Computed values

Calculations on Sr₃Ba₃Li₈Si₄N₁₂ (No. 3) with PBEsol ΔSCF, scaled to measurement yield an estimated energy of Ce³⁺'s lowest 4f-5d absorption of 2.27 eV.

With r²SCAN+U ΔSCF, scaled to measurement, we obtain for Ba2Sr3Ca(BO3)4 (P2/m) an estimated energy of Ce³⁺'s lowest 4f-5d absorption of 2.94 eV.

Calculations on Mg₅Ba₅Li₄K₆H₃₀ (No. 160) with r²SCAN+U ΔSCF, scaled to measurement yield an estimated energy of Ce³⁺'s lowest 4f-5d absorption of 2.37 eV.

Calculations on AlLaCaO₄ (No. 62) with r²SCAN+U ΔSCF, scaled to measurement yield an estimated energy of Ce³⁺'s lowest 4f-5d absorption of 3.21 eV.

Calculations on Sr₃Ga₃Ge₂TaO₁₄ (No. 150) with r²SCAN+U ΔSCF, scaled to measurement yield an estimated energy of Ce³⁺'s lowest 4f-5d absorption of 3.67 eV.

Calculations on rhombohedral YOF (R-3m) with PBEsol ΔSCF, scaled to measurement yield an estimated energy of Ce³⁺'s lowest 4f-5d absorption of 3.44 eV.

With PBEsol ΔSCF, scaled to measurement, we obtain for lanthanum oxide bromide (No. 129) an estimated energy of Ce³⁺'s lowest 4f-5d absorption of 3.57 eV.

With r²SCAN+U ΔSCF, scaled to measurement, we obtain for GaSrLiN₂ (No. 2) an estimated energy of Ce³⁺'s lowest 4f-5d absorption of 1.90 eV.